HSE06 hybrid DFT predicts that coesite (SiO2) ((100) in-plane biaxial strain of +2.4%) has a calculated minimum direct band gap of 7.521 eV. Experimentally, unstrained SiO2 (P42/mnm) has an optical gap of 8.75 eV (single crystal, 290 K, optical absorption threshold).
AM05 predicts that Al1 Cd1 Ga1 Sc1 (space group Pmmm, No. 47) (lattice fixed to that of ScZnGaAl) has a near-Fermi-level density of states (DOS, window half-width ≈ 0.2 eV) of 0.299 states/eV per atom and a mean magnitude of the group velocity on the Fermi surface of 7.610 10⁵ m/s.